[r2SCAN+rVV10] V2O5 (I-42d): calculated band gap = 2.61 eV; vs measured: V2O5 (orthorhombic alpha-V2O5, Pmmn): optical gap 2.47 eV (powder, UV-Vis absorption)
[r²SCAN] CaO3Zr (R3c, #161): calculated band gap = 4.98 eV
[HSE] ClO3TeY3 (P4/nmm, #129): calculated band gap = 1.69 eV
[HSE] MoO5Sc2 (P21/c, #14): calculated band gap = 0.29 eV